Computed values

Compound & Symmetry & experiment & Theory & Remark & Result \\
\hline
tetragonal PdB$_{2}$O$_{4}$ & I$\bar{4}$2d & - & HSE06 & - & calculated direct band gap 2.99 eV \\
Sm2(CN2)3 & R-3c & - & HSE06 & 4f levels left out & calculated direct band gap 5.11 eV; calculated electronic band gap E$_{g}$ with SOC included 4.97 eV \\
cubic Y$_{3}$Al$_{3}$Cr$_{2}$O$_{12}$ & Ia$\bar{3}$d & - & HSE06 & - & calculated direct band gap 5.02 eV \\
tetragonal Na$_{2}$InAlS$_{4}$ & I$\bar{4}$ & - & HSE06 & - & calculated direct band gap 3.77 eV \\
triclinic CaSi$_{7}$P$_{10}$ & P1 & - & HSE06 & - & calculated direct band gap 1.70 eV \\
orthorhombic CdAsP & Pna2$_{1}$ & - & HSE06 & - & calculated direct band gap 1.90 eV \\
trigonal La$_{3}$MoSi$_{6}$O$_{18}$ & P3 & - & HSE06 & - & calculated direct band gap 3.70 eV \\
α-RuP4 & P21/c & band gap = 0.38 eV (r, CdP4 type, powder, 300 to 500 K, thermal gap, twice the resistivity activation energy, resistivity vs temperature) & HSE06 & - & calculated direct band gap 1.60 eV; calculated electronic band gap E$_{g}$ with SOC included 1.48 eV \\
TlGeS2 & Pnma & - & HSE06 & - & calculated direct band gap 2.35 eV; calculated electronic band gap E$_{g}$ with SOC included 2.18 eV \\
tetragonal AgCuZnSiTe$_{4}$ & I$\bar{4}$ & - & HSE06 & - & calculated direct band gap 0.99 eV; calculated electronic band gap E$_{g}$ with SOC included 0.75 eV \\
orthorhombic chromium(II) orthosilicate & Fddd & - & r2SCANh & - & calculated direct band gap 3.58 eV; density ρ 4.27 g/cm³; energy relative to competing phases 56 meV per atom \\
Cd5Se4S & I-4 & - & HSE06 & - & calculated direct band gap 1.59 eV; calculated electronic band gap E$_{g}$ with SOC included 1.47 eV \\
cubic BAs & F-43m & smallest direct gap = 4.12 eV (zinc blende, 300 K, spectroscopic ellipsometry) & HSE06 & - & calculated direct band gap 4.11 eV \\
chalcopyrite silver gallium sulfide & - & band gap = 2.56 eV, band gap = 2.75 eV (298 K), density = 4.72 g/cm³ (chalcopyrite, X-ray) & HSE06 & - & calculated direct band gap 2.23 eV; calculated electronic band gap E$_{g}$ with SOC included 2.22 eV; density ρ 4.61 g/cm³; energy relative to competing phases -91 meV per atom \\
monoclinic Ca$_{2}$Zn$_{2}$As$_{3}$ & C2/m & - & HSE06 & - & calculated direct band gap 0.86 eV; calculated electronic band gap E$_{g}$ with SOC included 0.80 eV \\
orthorhombic CsAgZrTe$_{3}$ & Cmcm & - & HSE06 & - & calculated direct band gap 0.26 eV; calculated electronic band gap E$_{g}$ with SOC included 0.06 eV \\
tetragonal Sm$_{2}$O$_{2}$Te & I4/mmm & - & HSE06 & 4f levels left out & calculated direct band gap 2.99 eV; calculated electronic band gap E$_{g}$ with SOC included 2.03 eV \\
trigonal TiVI$_{6}$ & P$\bar{3}$1m & - & HSE06 & - & calculated direct band gap 1.38 eV; calculated electronic band gap E$_{g}$ with SOC included 1.27 eV \\
Al2SbP & I-42d & - & HSE06+D3 & - & calculated direct band gap 1.74 eV; calculated electronic band gap E$_{g}$ with SOC included 1.64 eV; density ρ 3.64 g/cm³; energy relative to competing phases 32 meV per atom \\
1T-hafnium diselenide & - & smallest direct gap = 2.02 eV (1T, reflectivity), band gap = 1.1 eV & HSE06 & - & calculated direct band gap 2.21 eV; calculated electronic band gap E$_{g}$ with SOC included 0.81 eV \\
orthorhombic lithium orthogermanate & Cmcm & - & HSE06 & - & calculated direct band gap 6.22 eV; calculated electronic band gap E$_{g}$ with SOC included 6.21 eV; density ρ 3.19 g/cm³; energy relative to competing phases -30 meV per atom \\
trigonal KTiIO$_{6}$ & P312 & - & HSE06 & - & calculated direct band gap 4.03 eV \\
cubic Zn$_{2}$Ge$_{3}$O$_{8}$ & P4$_{3}$32 & density = 5.72 g/cm³ (ordered spinel, X-ray density) & HSE06 & - & calculated direct band gap 4.64 eV; density ρ 5.68 g/cm³; energy relative to competing phases 7 meV per atom \\
monoclinic HfSe$_{2}$S & P2$_{1}$/m & - & HSE06+D3 & - & calculated direct band gap 1.08 eV; calculated electronic band gap E$_{g}$ with SOC included 0.86 eV; density ρ 7.25 g/cm³; energy relative to competing phases -24 meV per atom \\
monoclinic hexaindium heptasulfide & P2$_{1}$/m & band gap = 0.64 eV (single crystal, electrical conductivity and Hall coefficient against temperature) & HSE06 & - & calculated direct band gap 0.81 eV; calculated electronic band gap E$_{g}$ with SOC included 0.81 eV \\
Sb2AsS2 & C2/m & - & HSE06 & - & calculated direct band gap 0.88 eV \\
KNaNdTaO5 & P4/nmm & - & HSE06 & 4f levels left out & calculated direct band gap 4.99 eV; calculated electronic band gap E$_{g}$ with SOC included 4.99 eV \\
orthorhombic Zn$_{5}$Te$_{4}$S & Imm2 & - & r2SCAN+rVV10 & - & calculated direct band gap 1.49 eV \\
orthorhombic BaMn$_{2}$O$_{4}$ & Pbcm & - & HSE06 & - & calculated direct band gap 4.07 eV \\
CdTiO3 & Pna21 & CdTiO3 (Pnma): band gap = 2.8 eV (powder, diffuse reflectance) & HSE06 & - & calculated direct band gap 3.93 eV \\
rhombohedral LiGe$_{3}$SbTe$_{5}$ & R3m & - & HSE06 & - & calculated direct band gap 1.07 eV; calculated electronic band gap E$_{g}$ with SOC included 0.66 eV \\
monoclinic MgPTe$_{3}$ & C2/m & - & HSE06 & - & calculated direct band gap 1.56 eV \\